Simulation summary

Measurements on CIN (R3m) find a formation enthalpy of 164.8 kJ/mol (solid-phase standard enthalpy of formation). According to r2SCAN+D3(BJ), CIN in R3m has a formation energy per atom of 0.42 eV/atom.
According to r2SCAN, Mg8Cu5AuGe2 in C2/m (at 4 GPa) has a volume of 15.4 A^3/atom.
At the HSE06 level, TaSb in P2$_{1}$3 shows a calculated bandgap of 0.00 eV.
At the rVV10 level, ReTa4Se10 in Cm shows a density of electronic states g(E) within roughly 0.4 eV on either side of the Fermi level of 0.459 states/eV per atom.